Ti5Fe4Ga (P4/mmm), (101) surface, 5.7 Å film by HSE06 -> calculated VBM–CBM gap 0.00 eV
MgHf2Ni2 (P4/mbm), (100) surface, 7.2 Å film by HSE06 -> calculated VBM–CBM gap 0.00 eV
Nb2PdSi2 (P4/mbm, No. 127), (100) surface plane, 12.8-Å-thick slab by HISS -> calculated VBM–CBM gap 0.00 eV
Y3Ag3Si2Ge (P-62m, No. 189) by MS-B86bl -> calculated VBM–CBM gap 0.00 eV
MgZnO2 (P-4m2), (100) surface, 14.6 Å film by r2SCAN+D3(BJ)-ATM -> calculated VBM–CBM gap 2.35 eV; vs experimental value: MgZnO2 (alloy, P63mc): band gap = 4.5 eV (film)
BaRuRhP2 (I-4m2, No. 119) by LDA -> calculated VBM–CBM gap 0.00 eV
MgLa2Zn (P4/mmm, No. 123) by HSE06 -> calculated VBM–CBM gap 0.00 eV
In3Sb2 (P-3m1, No. 164), (10-10) surface plane, 12.7-Å-thick slab by HSE06 -> calculated VBM–CBM gap 0.00 eV
Ta2VO6 (C2/m, No. 12) by rev-vdW-DF2+U+SOC -> calculated VBM–CBM gap 1.93 eV
YAgS2 (P2/m, No. 10), (100) surface plane, 6.5-Å-thick slab by HISS -> calculated VBM–CBM gap 3.45 eV
Mg2YAs2, (11-20) surface slab, ~11 Å thick, indexed on the ordered crystal's axes, outermost Mg replaced by In by LDA -> calculated VBM–CBM gap 0.00 eV
Ag2AsSe3 (Imm2, No. 44), (010) surface plane, 12.0-Å-thick slab by r2SCAN -> calculated VBM–CBM gap 0.00 eV
Ta2OsRu (C2, No. 5) by rMS-RPBEl -> calculated VBM–CBM gap 0.00 eV
PdSeICl (P-1, No. 2), 2D sheet, 1L by HSE06 -> calculated VBM–CBM gap 2.07 eV
Ir4CuAl3 (Fmmm, No. 69) by PBEsol -> calculated VBM–CBM gap 0.00 eV
Mg2Cd3S5 (I-4m2, No. 119), (100) surface plane, 8.2-Å-thick slab by HSE06 -> calculated VBM–CBM gap 3.19 eV
Ba3CaAg4Se2Te2F4 (I4mm, No. 107) by HSE06 -> calculated VBM–CBM gap 1.95 eV
Hf4Ti8Bi3Sb (Cm, No. 8) by PBEsol -> calculated VBM–CBM gap 0.00 eV
Y6AsBi3Sb2 (C2, No. 5) by AM05 -> calculated VBM–CBM gap 0.00 eV
BaBi5 (Immm), (100) surface, 10.1 Å film by HSE06 -> calculated VBM–CBM gap 0.00 eV
CsRb3Li4Si2O8 (P1, No. 1) by HSE06 -> calculated VBM–CBM gap 5.80 eV
GdSi (Pnma, No. 62), (010) surface plane, 5.8-Å-thick slab by PBEsol -> calculated VBM–CBM gap 0.00 eV
HfZrGa2 (I-4m2, No. 119) by HSE06 -> calculated VBM–CBM gap 0.00 eV
Hf5AlPb2 (I4/mcm, No. 140) by HSE06 -> calculated VBM–CBM gap 0.00 eV